{"compound": "Ba₂RhGa₃", "space_group": "P6₃/mmc, no. 194", "method": "r2SCAN meta-GGA", "atomic volume [Å3/atom]": 24.5}
{"compound": "RbCoTiSe3", "space_group": "P21/m", "method": "r2SCAN meta-GGA", "atomic volume [Å3/atom]": 24.6}
{"compound": "NbBS", "space_group": "P3̄m1, no. 164", "method": "r2SCAN+rVV10", "atomic volume [Å3/atom]": 14.1}
{"compound": "Mg₂Rh₃Ge", "space_group": "Cmmm, no. 65", "method": "r2SCAN meta-GGA", "atomic volume [Å3/atom]": 14.2}
{"compound": "RaLuSi4N7", "space_group": "P63mc", "method": "r2SCAN meta-GGA", "atomic volume [Å3/atom]": 12.0}
{"compound": "Y6Cu2N", "space_group": "P21/c", "method": "r2SCAN meta-GGA", "atomic volume [Å3/atom]": 23.8}
{"compound": "C₁₃H₁₀BrNO", "space_group": "P2₁, no. 4", "method": "r2SCAN+rVV10", "atomic volume [Å3/atom]": 10.0}
{"compound": "LiYb2InGe2", "space_group": "Pnma", "method": "r2SCAN meta-GGA", "atomic volume [Å3/atom]": 21.6, "experiment": "volume = 22.01 Å³/atom (200 K, diffraction)"}
{"compound": "LaMg₈Cu₄", "space_group": "I4/mmm, no. 139", "method": "r2SCAN meta-GGA", "atomic volume [Å3/atom]": 19.0}
{"compound": "V₄Mo₂Cr₃", "space_group": "P3̄m1, no. 164", "method": "r2SCAN meta-GGA", "atomic volume [Å3/atom]": 13.5}
{"compound": "Ta₂Co₃Au₂", "space_group": "R3̄m, no. 166", "method": "r2SCAN meta-GGA", "atomic volume [Å3/atom]": 15.0}
{"compound": "La₆IrSe₅", "space_group": "C2/m, no. 12", "method": "r2SCAN+rVV10", "atomic volume [Å3/atom]": 28.3}
{"compound": "BaCoNpO₅", "space_group": "C2/c, no. 15", "method": "r2SCAN+U", "atomic volume [Å3/atom]": 16.2}
{"compound": "Mg₄Rh₅Sn", "space_group": "P4/mmm, no. 123", "method": "r2SCAN meta-GGA", "atomic volume [Å3/atom]": 15.2}
{"compound": "La21Cr8C12Sb7", "space_group": "Fm-3m", "method": "r2SCAN meta-GGA", "atomic volume [Å3/atom]": 23.7}
{"compound": "zinc pyrophosphate (Zn₂P₂O₇)", "space_group": "C2, no. 5", "method": "r2SCAN meta-GGA", "atomic volume [Å3/atom]": 14.3, "experiment": "Zn2P2O7 (C2/c): volume = 10.96 Å³/atom (diffraction)"}
{"compound": "Pd₈GaBi₂", "space_group": "C2/m, no. 12", "method": "r2SCAN meta-GGA", "atomic volume [Å3/atom]": 16.9}
{"compound": "RaBi2Nb2O9", "space_group": "Fmm2", "method": "r2SCAN meta-GGA", "atomic volume [Å3/atom]": 14.6}
{"compound": "PbCrOsO₆", "space_group": "P312, no. 149", "method": "r2SCAN meta-GGA", "atomic volume [Å3/atom]": 13.2}
{"compound": "VRh₃Zn₂", "space_group": "P4/mmm, no. 123", "method": "r2SCAN meta-GGA", "atomic volume [Å3/atom]": 13.4}
{"compound": "UNiAs2", "space_group": "P4/nmm", "method": "r2SCAN meta-GGA", "atomic volume [Å3/atom]": 18.3}
{"compound": "VNiAs", "space_group": "P6̄2m, no. 189", "method": "r2SCAN meta-GGA", "atomic volume [Å3/atom]": 13.2}
{"compound": "HgPdP₂O₇", "space_group": "C2/c, no. 15", "method": "r2SCAN meta-GGA", "atomic volume [Å3/atom]": 13.9}
{"compound": "C14H10N2O4S", "space_group": "P-1", "method": "r2SCAN+rVV10", "atomic volume [Å3/atom]": 10.1}
{"compound": "Rb₃K₂AtO₆", "space_group": "C2/m, no. 12", "method": "r2SCAN meta-GGA", "atomic volume [Å3/atom]": 19.2}
{"compound": "Fr2OsBrClF4", "space_group": "Fmm2", "method": "r2SCAN meta-GGA", "atomic volume [Å3/atom]": 25.4}
{"compound": "europium(III) fluoride (EuF₃)", "space_group": "P3̄m1, no. 164", "method": "r2SCAN meta-GGA", "atomic volume [Å3/atom]": 15.5, "experiment": "EuF3 (Pnma): volume = 12.74 Å³/atom (diffraction)"}
{"compound": "HfFeCo₂", "space_group": "R3̄m, no. 166", "method": "r2SCAN meta-GGA", "atomic volume [Å3/atom]": 13.4}
{"compound": "Ca₂Au₃Sb", "space_group": "Pmm2, no. 25", "method": "r2SCAN meta-GGA", "atomic volume [Å3/atom]": 23.3}
{"compound": "CaLa₃Zn₂", "space_group": "P4/mmm, no. 123", "method": "r2SCAN meta-GGA", "atomic volume [Å3/atom]": 31.4}
{"compound": "FrCoVF₆", "space_group": "C2/m, no. 12", "method": "r2SCAN+U", "atomic volume [Å3/atom]": 16.1}
{"compound": "KTlReBr₆", "space_group": "P3̄1c, no. 163", "method": "r2SCAN+rVV10", "atomic volume [Å3/atom]": 34.6}